Computed values

Crystal; Symmetry; System; measured; Method; Result
NiSi64 (10-11); R-3m; treated as non-magnetic; -; r2SCAN; specific surface energy 1.45 J/m²
Cu3In2GaSe6; C2; Rh replacing Cu; -; the study of a defect (r2SCAN, against HSE06's band edges); formation energy of the defect with the Fermi level at mid-gap, under growth conditions that favour it 1.56 eV
Ba2CdSe3; Pnma; -; -; a search for surface states (r2SCAN+rVV10); "theoretical band gap narrowing due to unoccupied surface states 0.00 eV; theoretical extent of occupied surface states into the band gap 0.09 eV; theoretical portion of the bandgap spanned by surface states 0.09 eV"
Ti(CO3)2; P21/c; -; -; r2SCAN; "hole effective mass in the lightest direction 1.67 m₀; maximum eigenvalue of the hole effective-mass tensor 3.83 m₀; density of states effective mass of holes mdh 2.50 m₀; energy separation between the highest and second-highest valence bands at the VBM k-point 0.29 eV; smallest separation ΔE_min to the next band for near-edge hole states 0.05 eV; magnitude of the exchange splitting of the valence band edge 0.00 eV"
Ba4ZrN4; P-1; -; -; r2SCAN; high-frequency dielectric constant ε∞ (r2SCAN) 6.86
GaSe2; C2/m; -; -; r2SCAN+rVV10; "E_exf per unit area 18.4 meV/Å²; non-dispersion part of the exfoliation energy 3.43 meV/Å²"
CoAlO3; P21/m; -; -; r2SCAN+U+rVV10; "shear modulus of elasticity 82 GPa; Young modulus 214 GPa"
Sr2Ag2Al; Fdd2; (011) surface; -; r2SCAN; specific surface energy 0.64 J/m²
Fe3Pd4; I4/mmm; -; -; r2SCAN; bulk modulus K 172 GPa
GaAl2N3; Cm; -; -; a fit to the RPA's screening (on r2SCAN's bands); screening wavenumber 1.40 Å⁻¹
YZnAsO (102); P4/nmm; -; -; r2SCAN+rVV10; VBM depth below vacuum 3.91 eV
Hg2In(BC4N4)3(CN)4; P3m1; -; -; HSE06+D3; net magnetic moment μ 0.00 μB/atom
orthorhombic Cu2CdGeS4; -; -; volume = 19.85 Å³/atom (diffraction); r2SCANh; mean atomic volume 19.8 A^3/atom
sulvanite Cu3VS4 (100); P-43m; -; -; r2SCAN; VBM depth below vacuum 4.55 eV
Y3Ni2Ga9; Immm; -; -; r2SCAN; bulk modulus K 94 GPa
telluronevskite (Bi3TeSe2); -; -; -; r2SCAN+rVV10; "shear modulus of elasticity 19 GPa; Young modulus 47 GPa"